trigonal Hf$_{2}$TaS$_{5}$Te (P3m1)
functional: r2SCAN+D3(BJ)
cell length a: 3.579 Å
unit cell dimension c: 18.22 Å

monoclinic Hg$_{2}$Zn$_{3}$Se$_{5}$ (Cm)
functional: DFT (r2SCAN)
cell length a: 13.77 Å
lattice constant b: 4.127 Å
unit cell dimension c: 10.17 Å

orthorhombic Sc$_{6}$Ru$_{5}$Ag (Immm)
functional: DFT (r2SCAN)
cell length a: 4.572 Å
lattice constant b: 6.485 Å
unit cell dimension c: 13.62 Å
ρ: 7.261 g/cm^3
mean NN distance: 2.750 Å
smallest interatomic separation: 2.738 Å

cubic TaMoNiAl (F$\bar{4}$3m), point defect Re$_\text{Mo}$, 12.5% Re
functional: DFT (r2SCAN)
cell length a: 6.162 Å
mean dopant–neighbour distance over the 8 closest atoms: 2.658 Å
change in average atomic volume: -0.198 %

NbMo5PtAg (Pmm2), Au substituting for Ag, 1 in 4
functional: DFT (r2SCAN)
cell length a: 5.024 Å
lattice constant b: 5.034 Å
unit cell dimension c: 5.041 Å
mean dopant–neighbour distance over the 12 closest atoms: 2.828 Å
change in average atomic volume: 0.076 %

cubic Cs$_{2}$NpBr$_{6}$ (Fm$\bar{3}$m)
functional: DFT-PBEsol
cell length a: 10.96 Å
ρ: 4.955 g/cm^3
mean NN distance: 2.987 Å
smallest interatomic separation: 2.733 Å
expt.: a = 11.082 Å (diffraction)

Sc4GeTe3 (Cmmm), Sb substituting for Ge, 1 in 4
functional: DFT (r2SCAN)
cell length a: 8.288 Å
lattice constant b: 11.68 Å
unit cell dimension c: 4.099 Å
mean dopant–neighbour distance over the 6 closest atoms: 2.902 Å
change in average atomic volume: 1.215 %

tetragonal FeIr$_{3}$ (P4/mmm), point defect Mg$_\text{Ir}$ (site 1 of 2), 1 in 24
functional: DFT-PBEsol
cell length a: 3.768 Å
unit cell dimension c: 3.775 Å
mean dopant–neighbour distance over the 12 closest atoms: 2.698 Å
change in average atomic volume: 0.234 %

HgTe (P3221), Mg substituting for Hg, 16.7% Mg
functional: hybrid DFT (HSE06)
cell length a: 4.620 Å
mean dopant–neighbour distance over the 2 closest atoms: 2.822 Å
change in average atomic volume: -0.404 %

triclinic Ge$_{8}$SSe$_{6}$Te (P1)
functional: DFT-PBEsol
cell length a: 3.933 Å
lattice constant b: 7.018 Å
unit cell dimension c: 13.58 Å

BaCaMn2O5 (P4/mmm)
functional: DFT (r2SCAN)
remark: not the ground state
cell length a: 3.874 Å
unit cell dimension c: 7.522 Å

Ti2WMn3 (P4/mmm)
functional: DFT (r2SCAN)
cell length a: 2.972 Å
unit cell dimension c: 8.956 Å

orthorhombic SrBF$_{5}$ (Amm2)
functional: hybrid DFT (HSE06)
cell length a: 5.088 Å
lattice constant b: 4.753 Å
unit cell dimension c: 7.325 Å
ρ: 3.627 g/cm^3
mean NN distance: 1.703 Å
average distance from Sr to its 13 nearest neighbors: 2.824 Å

PtSbSe (P3m1), Mo substituting for Sb, 1 in 9
functional: DFT (r2SCAN)
cell length a: 3.875 Å
unit cell dimension c: 4.981 Å
mean dopant–neighbour distance over the 3 closest atoms: 2.445 Å
change in average atomic volume: -2.175 %

tetragonal Sr$_{2}$Pt$_{4}$AlSi$_{3}$ (P$\bar{4}$m2)
functional: DFT (r2SCAN)
cell length a: 4.295 Å
unit cell dimension c: 10.08 Å

monoclinic In$_{3}$Ga$_{5}$Se$_{6}$S$_{2}$ (Pm), point defect Si$_\text{Ga}$ (site 4 of 5), 1 in 10
functional: r2SCAN+D3(BJ)
cell length a: 6.619 Å
lattice constant b: 3.845 Å
unit cell dimension c: 16.14 Å
mean dopant–neighbour distance over the 4 closest atoms: 2.319 Å
change in average atomic volume: -0.059 %